[DFT-r2SCAN] Ba2 O7 Sr1 Zr2 (Cc): ρ = 5.80 g/cm3, formation energy ΔE_cp relative to the most competing phases = 21 meV/atom, cohesive energy per atom = 6.57 eV atom⁻¹
[DFT-r2SCAN] Cl1 Co1 Ga1 S2 (C222): formation energy from the elements = -0.8 eV atom⁻¹
[DFT-r2SCAN] Ni2 Sb1 Sc2 (P4/mbm): cell volume per atom = 17 A^3/atom
[DFT-r2SCAN] Ba2HoRuO6 (Fm-3m): cell volume per atom = 14 A^3/atom; vs experiment: volume 14.51 Å³/atom (diffraction)
[DFT-r2SCAN] Pd2 Ra1 (Fd-3m): magnetic moment per atom = 0.0 Bohr magnetons per atom
[diffusion Monte Carlo on cohesion (with LDA's fixed nodes)] Na1 Sb1 Se1 Te1 (P212121): DMC cohesive energy = 2.73 eV atom⁻¹
[derived from r2SCAN and from the RPA on formation and cohesion (on PBE's orbitals)] fcc ScH2: random-phase approximation (RPA) correction to the energy of formation = 0.07 eV atom⁻¹
[DFT-HSE06] B1 O4 P1 (C2221): computed minimum vertical gap between the valence and conduction bands = 9.00 eV
[r2SCAN+rVV10] zircon-type YAsO4 (I41/amd): computed minimum vertical gap between the valence and conduction bands = 4.86 eV
[r2SCAN+rVV10] Co1 Cs3 Se3 (P-1): ρ = 4.60 g/cm3, formation energy ΔE_cp relative to the most competing phases = 28 meV/atom, cohesive energy per atom = 3.24 eV atom⁻¹
[DFT-PBEsol] UIrSi (Pnma): ρ = 15.47 g/cm3, DOS at E_F = 1.23 per eV per atom
[DFT-r2SCAN] Cu1 K1 Mn1 S2 (P42/mmc): computed minimum vertical gap between the valence and conduction bands = 2.23 eV
[r2SCAN+rVV10] Be2 I1 La2 Os2 (I4/mmm): formation energy from the elements = -0.6 eV atom⁻¹
[DFT-HSE06] Al2 C2 Sr1 (P-3m1): formation energy from the elements = -0.1 eV atom⁻¹
[PBEsol+DMFT at 600 K with a fixed double counting] Ba1 Mn1 P2 Ru1 (P4/mmm), double counting: fixed, kelvin: 600: magnetic-ion contribution to the states at the poorer edge of the DMFT gap (0 if there is no gap or a wide band sets it) = 0.0 %
[DFT-r2SCAN] Ag1 Cs1 Sb1 (Cmcm): cell volume per atom = 42 A^3/atom
[r2SCAN+D4] Pt1 Se2 (P21/c): magnetic moment per atom = 0.0 Bohr magnetons per atom
[DFT-r2SCAN] Lu3TlN (Pm-3m): cell volume per atom = 20 A^3/atom
[r2SCAN+rVV10] B1 Li1 O2 (P21): K_0 = 64 GPa
[r2SCAN+rVV10] Gd1 Rb1 S4 Si1 (P21): cell volume per atom = 25 A^3/atom
[PBEsol, harmonic] Au3 S2 Tl1 (P-3m1), element: Tl: PBEsol frequency of the lowest zone-center optical mode (imaginary given as negative) = 13 cm⁻¹, highest zone-centre vibrational frequency in PBEsol neglecting LO–TO splitting = 345 cm⁻¹, lowest phonon frequency at cell-doubling q-points (PBEsol, negative if imaginary) = -5 cm⁻¹, highest phonon frequency calculated with PBEsol = 348 cm⁻¹
[r2SCAN+U] F27 Ti7 (C2/m): formation energy from the elements = -3.6 eV atom⁻¹
[DFT-r2SCAN] ZrTaAlB6 (P-6m2): K_0 = 253 GPa
[DFT-HSE06] B2 Ga2 Mg1 O7 (C2): cell volume per atom = 12 A^3/atom